1. 2H delafossite silver aluminium oxide, +1.2% biaxial strain in the (11-20) plane: LDA cell volume per atom 10.9 Å³ per atom [experiment: unstrained AgAlO2 (P63/mmc): volume = 11.09 Å³/atom (diffraction)]